Fe₄MnNiPd₂ (space group P4/mmm, No. 123), -1.2% [100] uniaxial strain by PBEsol → magnetization M 1.89 Bohr magnetons per atom
Ta4Pt5Pd (space group P4/mmm), +4.5% uniaxial strain along [100], other dimensions held by r2SCAN+rVV10 (remark: doubtful) → E(ε) − E(0) 36.14 meV per atom
B₆InSb₇ (space group R3, No. 146) by HSE06 → theoretical band gap E_g 1.17 eV
Au₄CuGa₂Mn (space group P4/mmm, No. 123) by LDA (remark: not the ground state) → E_form -0.06 eV per atom
CrNiSn (space group F4̄3m, No. 216) by RPA@PBEsol (remark: not the ground state; doubtful: it includes the strain energy of another functional's geometry) → E_form 0.07 eV per atom
HfS3 (space group P21/m), -3% uniaxial strain along [100] by HSE06+D3 → theoretical band gap E_g 1.87 eV [lab value: unstrained HfS3 (P21/m): band gap = 1.95 eV]
GaInSe₂Te₂Zn (space group C2, No. 5) by PBEsol → theoretical band gap E_g 0.84 eV
Cr3C2 (space group Cmcm) by optB86b-vdW → DOS within ~0.2 eV of E_F 0.747 states/eV per atom
AgC₄CuN₆ (space group Amm2, No. 38), biaxially strained by +2% in the (001) plane, cell otherwise fixed by PBEsol (remark: doubtful) → hole conductivity effective mass (directional harmonic mean) 3.124 m_e
Ir₄Mg₃Nb (space group I4₁/amd, No. 141) by HSE06 (remark: doubtful: it includes the strain energy of another functional's geometry) → relative energy vs. P4/mmm ordering 9.448 meV per atom
Al₂Co₂Cu₃Nb (space group P3m1, No. 156) by PBEsol → mean atomic volume 13.0 Å³ per atom
cerium nitride (space group Fm3̄m, No. 225), biaxially strained by -0.5% in the (111) plane by LAK → mean atomic volume 16.5 Å³ per atom [lab value: unstrained CeN (Fm-3m): volume = 15.73 Å³/atom (diffraction)]
S₇SeSn₂V₂ (space group P3m1, No. 156) by r2SCAN+rVV10 → E_form -0.76 eV per atom
Ti3Pt2NiSi3 (space group P3m1), -2% uniaxial strain along [11-20] by PBEsol (remark: doubtful) → electron band mass 2.10 m_e
MnAgGa2 (space group P4/mmm) by MACE-MPA-0 (machine-learned potential) (remark: without LO-TO splitting) → highest optical phonon frequency at Γ 194 cm^-1
AgAl₄Ni₃ (space group P4̄m2, No. 115), +1.6% [001] uniaxial strain by optB88-vdW → theoretical band gap E_g 0.00 eV
Si2H7NS (space group Cc) by r2SCAN+rVV10 → mean atomic volume 11.9 Å³ per atom
tellurium hexafluoride (space group Im3̄m, No. 229), at 6 GPa by G0W0+BSE → exciton binding energy (lowest direct state) 3.531 eV, energy of the first bright exciton 8.772 eV, n at 589 nm including e–h interaction 1.386
Mg5HgS4Se2 (space group P3m1), -4.5% biaxial strain in the (11-20) plane by PBEsol → hole conductivity effective mass (directional harmonic mean) 0.506 m_e, median energy of optical transitions 5.993 eV, E(ε) − E(0) 17.27 meV per atom, direction-averaged in-plane stress σ_ip (positive for tension) -2.164 GPa
Al₄Bi₃In₃P₄ (space group R3m, No. 160) by LDA → DOS within ~0.4 eV of E_F 0.299 states/eV per atom
AuLi₂S₂Se₂Ta (space group Fmm2, No. 42), at the lattice parameters of Li₂AgTaSe₂S₂ by evGW@r2SCAN → theoretical smallest valence-to-conduction band gap at the same k-point 2.287 eV
P₆PdSr (space group C2/m, No. 12) by r2SCAN (remark: doubtful: the gap is so narrow that the bands may be inverted) → hole conductivity effective mass (directional harmonic mean) 0.288 m_e
AgCl₄CoTl (space group I4̄, No. 82), collinear up-up-down state by r2SCAN → magnetization M 0.14 Bohr magnetons per atom
Mg3Cd2ZnTe6 (space group P-4m2), +1.5% uniaxial strain along [001], other dimensions held by PBEsol → E(ε) − E(0) 1.005 meV per atom, uniaxial stress σ (positive in tension) 0.775 GPa